Simulation summary

* AlInLa [P6_3/mmc, #194]: PBEsol volume per atom 25.1 Å^3/atom
* A15 Nb3Sb: SCAN volume per atom 18.5 Å^3/atom; vs experiment: volume = 18.19 Å³/atom (diffraction)
* Au4Ba2GaIn2Zn [C222, #21]: PET-MAD-S 1.6 (machine-learned potential) volume per atom 24.7 Å^3/atom
* 3R-molybdenum diselenide, (0001) plane strained biaxially by +1.2%: r²SCAN+rVV10 volume per atom 21.1 Å^3/atom
* BrCl2I3Sc2 [P1, #1]: PET-MAD-S 1.6+D3(BJ) (machine-learned potential) volume per atom 34.3 Å^3/atom
* MoTa8W3 [Immm, #71]: PET-OMAD-S (machine-learned potential) volume per atom 16.8 Å^3/atom
* BaP2Ta2 [I4/mmm, #139]: PBEsol volume per atom 21.3 Å^3/atom
* S2Se2Sn7Te3 [R-3m, #166]: r²SCAN volume per atom 28.4 Å^3/atom